| compound | space group | system | functional | result | lab value |
|---|---|---|---|---|---|
| FePO₄ | No. 33 | - | r²SCAN | maximum local moment m_max 3.76 Bohr magnetons; magnetization 0.00 T; E(lowest non-FM order) − E(FM) -29 meV per magnetic atom | FePO4 (Pnma): ordered moment = 4.15 μB (for Fe, at 2 K, by neutron diffraction, on a powder) |
| KSCN | Pbcm | - | r²SCAN | volume per atom 21 Å3/atom | volume = 20.93 Å³/atom (diffraction) |
| Ba2CuWO6 | C2/c | - | r²SCAN | volume per atom 13 Å3/atom | Ba2CuWO6 (I4/m): volume = 13.37 Å³/atom (diffraction) |
| Ag₃FeCl₆ (silver iron chloride) | No. 146 | - | r2SCAN+U+rVV10 | magnetic moment 0.0 μ_B/atom | - |
| Cm₃Pd₂Ga₅Al₄ | No. 71 | - | r²SCAN | E_form -0.7 eV per atom | - |
| HoOF | No. 186 | - | r2SCAN+rVV10 | calculated density 8.88 g/cc | HoOF (phase not stated): density = 8.4 g/cm³ |
| CeIrPtB2 | Fdd2 | - | PBE | calculated density 11.91 g/cc; E_hull (compound itself excluded from the hull) 132 meV atom⁻¹; atomization energy per atom 6.57 eV per atom; D(EF) 0.99 per eV per atom | - |
| PuB₂ (plutonium boride) | No. 191 | - | r²SCAN | magnetic moment 0.0 μ_B/atom | - |
| TiMnRh2 | Fm-3m | - | PBE | E_form -0.6 eV per atom | - |
| NaRh₃O₄ (sodium rhodium oxide) | No. 223 | - | PBE | maximum local moment m_max 0.33 Bohr magnetons; magnetization 0.22 T; Fermi-level spin polarization magnitude 41 %; E(lowest non-FM order) − E(FM) 4 meV per magnetic atom | - |
| Ba(ClO3)2 | Fdd2 | - | r²SCAN | calculated density 3.30 g/cc; E_hull (compound itself excluded from the hull) 131 meV atom⁻¹; atomization energy per atom 3.28 eV per atom | - |
| CoF₂ (cobalt fluoride) | No. 136 | - | r²SCAN | E_form -2.2 eV per atom | formation enthalpy = -692 kJ/mol (single crystal, 298 K) |
| LuTi₂B₆ (lutetium titanium boride) | No. 191 | - | r²SCAN | B0 231 GPa | - |
| Ba₂Au₂BiSb (barium gold bismuth antimonide) | No. 187 | - | r²SCAN | magnetic moment 0.0 μ_B/atom | - |
| FeTi₂O₆ (iron titanium oxide) | No. 136 | double counting: following, kelvin: 600 | PBEsol+DMFT at 600 K, paramagnetic | Eg (DMFT, paramagnetic) 0.8 eV; maximum persistent local magnetic moment along one axis in the paramagnetic state (DMFT) 3.8 Bohr magnetons; largest instantaneous local magnetic moment along one axis from DMFT 3.94 Bohr magnetons | - |
| Ba₃Ni₂O₁₂P₂ | No. 164 | - | r2SCAN+U | calculated density 5.04 g/cc; E_hull (compound itself excluded from the hull) 49 meV atom⁻¹; D(EF) 0.21 per eV per atom | - |
| RbTe (rubidium telluride) | No. 189 | - | r²SCAN | E_form -1.0 eV per atom | - |
| Zr₃I₅Cl | No. 12 | - | HSE06 | calculated minimum direct band gap 0.77 eV | - |
| MnTi₂O₄ (manganese titanium oxide) | No. 76 | - | r2SCAN+U | calculated density 4.39 g/cc; E_hull (compound itself excluded from the hull) -7 meV atom⁻¹ | MnTi2O4 (spinel, Fd-3m): density = 4.37 g/cm³ (pycnometry) |
| PbThF₆ (lead thorium fluoride) | No. 187 | - | HSE06 | calculated band gap 5.8 eV | - |
| RbK₃O₂ (rubidium potassium oxide) | No. 115 | - | r²SCAN | electronic contribution to the dielectric constant 3.02; lowest optical phonon frequency at Γ 47 cm-1; highest zone-centre vibrational frequency including the LO shift 340 cm-1 | - |
| V₃CrSi₈ (vanadium chromium silicide) | No. 21 | - | r²SCAN | E_form -0.4 eV per atom | - |
| MgHfO₃ (magnesium hafnium oxide) | No. 148 | - | r2SCANh | calculated band gap 6.5 eV | - |
| SrPtBi | Pnma | - | PBE | calculated density 10.20 g/cc; E_hull (compound itself excluded from the hull) -38 meV atom⁻¹; atomization energy per atom 4.00 eV per atom; D(EF) 0.53 per eV per atom | - |
| TiSnO₃ (titanium tin oxide) | No. 148 | - | r2SCAN+U | volume per atom 16 Å3/atom | - |
| CaTiS₂ (calcium titanium sulfide) | No. 166 | - | r²SCAN | maximum local moment m_max 1.27 Bohr magnetons; magnetization 0.00 T | - |
| LaPtGe | I41md | - | r²SCAN | B0 108 GPa | bulk modulus = 144 GPa (tetragonal, non-centrosymmetric ordered alpha-ThSi2 type, 300 K, high-pressure synchrotron powder XRD) |
| EuNbB₄ (europium niobium boride) | No. 191 | - | r²SCAN | magnetic moment 0.0 μ_B/atom | - |
| TbH₂Br | No. 166 | - | r2SCAN+rVV10 | E_form -1.3 eV per atom | - |
| intermetallic WMoNi₂Ir₂ | No. 11 | - | LDA | volume per atom 13 Å3/atom | - |
| intermetallic Hf₃MnIr₂ | No. 65 | - | r²SCAN | abs(ΔV) per H atom added 2.2 Å^3 | - |
| CdP₄ (cadmium phosphide) | No. 14 | - | r2SCAN+rVV10 | E_form -0.1 eV per atom | - |